Comparing methods with experiment: lattice constant a

### V2O3 (Ia-3)
| source | value | notes |
|---|---|---|
| r²SCAN | 9.356 Å | calculated |
| GGA-PBE | 9.409 Å | calculated |
| GGA-PBEsol | 9.284 Å | calculated |
| lab | 9.396 Å | 298 K, powder X-ray diffraction |

### SmN (Fm-3m)
| source | value | notes |
|---|---|---|
| GGA-PBEsol | 4.958 Å | calculated |
| lab | 5.048 Å | NaCl type |
| lab | 5.04 Å | - |
| lab | 5.048 Å | powder X-ray diffraction |
| lab | 5.046 Å | NaCl type |

### Ti5RhSb2 (I4/mcm)
| source | value | notes |
|---|---|---|
| r²SCAN | 10.44 Å | calculated |
| lab | 10.486 Å | diffraction |

### hexagonal Laves phase Be2V
| source | value | notes |
|---|---|---|
| r²SCAN | 4.356 Å | calculated |
| GGA-PBEsol | 4.337 Å | calculated |
| lab | 4.394 Å | - |
| lab | 4.385 Å | C14 |

### K2WCl6 (Fm-3m)
| source | value | notes |
|---|---|---|
| GGA-PBEsol | 9.677 Å | calculated |
| LDA | 9.41 Å | calculated |
| r²SCAN | 9.773 Å | calculated |
| GGA-PBE | 9.99 Å | calculated |
| lab | 9.88 Å | K2PtCl6 type |

### laitakarite (Bi4Se2S)
| source | value | notes |
|---|---|---|
| r2SCAN+D3(BJ) | 4.226 Å | calculated |
| lab | 4.225 Å | laitakarite |

### SrMg2FeH8 (P-3m1)
| source | value | notes |
|---|---|---|
| GGA-PBE | 4.491 Å | calculated |
| lab | 4.517 Å | powder X-ray diffraction |

### cubic Rb3Sb (Fm-3m)
| source | value | notes |
|---|---|---|
| GGA-PBEsol | 8.756 Å | calculated |
| r²SCAN | 8.85 Å | calculated |
| lab | 8.84 Å | BiF3 type |

### Pt3Bi2S2 (I213)
| source | value | notes |
|---|---|---|
| GGA-PBE | 8.561 Å | calculated |
| lab | 8.411 Å | diffraction |

### NdScSi (I4/mmm)
| source | value | notes |
|---|---|---|
| GGA-PBEsol | 4.216 Å | calculated |
| lab | 4.289 Å | single crystal, single-crystal X-ray diffraction |

### CsCoCl3 (P63/mmc)
| source | value | notes |
|---|---|---|
| GGA-PBEsol | 7.128 Å | calculated |
| GGA-PBE | 7.394 Å | calculated |
| r²SCAN | 7.249 Å | calculated |
| lab | 7.19 Å | hexagonal, CsNiCl3 type |

### zinc-blende CdSe (F-43m)
| source | value | notes |
|---|---|---|
| GGA-PBE | 6.201 Å | calculated |
| r²SCAN | 6.138 Å | calculated |
| GGA-PBEsol | 6.09 Å | calculated |
| revPBE+D3 | 6.088 Å | calculated |
| PBE0 | 6.138 Å | calculated |
| OFR2 | 6.081 Å | calculated |
| HSE | 6.144 Å | calculated |
| LDA | 6.016 Å | calculated |
| lab | 6.05 Å | β (cubic) |